Calculated properties

Calculations on Rb3TaO8 in I-42m with DFT-r2SCAN yield a bulk modulus B of 34 GPa.

Calculations on PtBaO3 in P63cm with DFT-r2SCAN yield a bulk modulus B of 78 GPa.

With DFT-r2SCAN, we obtain for LiO3 in Imm2 a bulk modulus B of 44 GPa.

With DFT-r2SCAN, we obtain for VSc3O in P4/mmm a bulk modulus B of 96 GPa.

Calculations on Ba3Ca2Au4Zn2 in P-3m1 with DFT-r2SCAN yield a bulk modulus B of 36 GPa.

Calculations on Pd4La2Ge3P in P-4m2 with DFT-r2SCAN yield a bulk modulus B of 117 GPa.

With r²SCAN+U, we obtain for Sr3Mo2O7 in Immm a bulk modulus B of 155 GPa.

Calculations on CoNiRhPt in I-4m2 with DFT-r2SCAN yield a bulk modulus B of 230 GPa.

With DFT-r2SCAN, we obtain for AuPt4Mg5 in P4/mmm a bulk modulus B of 126 GPa.

Calculations on MoB2 in P63/mmc with DFT-r2SCAN yield a bulk modulus B of 312 GPa. When MoB2 (R-3m) is measured, the bulk modulus is 296 GPa (powder, synchrotron XRD in diamond anvil cell).

Calculations on Zn4CsP3 in P4/mmm with DFT-r2SCAN yield a bulk modulus B of 44 GPa.

Calculations on In2PtY in Cmcm with DFT-r2SCAN yield a bulk modulus B of 101 GPa.